Computed values

Within DFT-HSE06, the point defect Bi_Se (site 4 of 4) in Zn5MnSe6 in #25 (site fraction 1/12) (remark: doubtful: the step to a band edge, which was taken from another method's bands, may not hold here) is found to have a calculated occupied-unoccupied gap of 0.000 eV.

Within SevenNet-0 (machine-learned potential), the (111) surface of PbF2 in Fm-3m (3.5 Å film) is found to have a surface energy per unit area of 0.32 J m⁻².

wurtzite boron phosphide (10-10) in #186 (13.8 Å thick film) was studied in MACE-MPA-0 (machine-learned potential), where its surface energy per unit area equals 1.45 J m⁻².

Within MS2, a (100) slab of NaTaO3 (sodium tantalum oxide) in #63 (3.6 Å thick film) is found to have an EA of 3.48 eV.

A sheet of HfTe2 in P-3m1 (2 layers) was studied in DFT-r2SCAN, where its D(E) averaged from about 0.2 eV below to about 0.2 eV above E_F equals 0.216 states/eV per atom.

ordered LiGa0.5Al0.5O2 (010) in #12 (5.7 Å thick film) was studied in DFT-PBEsol, where its VBM depth below vacuum equals 6.18 eV.

rutile-type silicon dioxide was studied in DFT (LDA), where its calculated E_gap equals 5.67 eV. Measurements on SiO2 (P42/mnm) find an optical gap of 8.75 eV (single crystal, 290 K, optical absorption threshold).

Within DFT-PBE, ordered Ge0.25Si0.75 (11-20) in #156 (H-passivated thin film, t = 15.6 Å) is found to have a VBM depth below vacuum of 4.44 eV.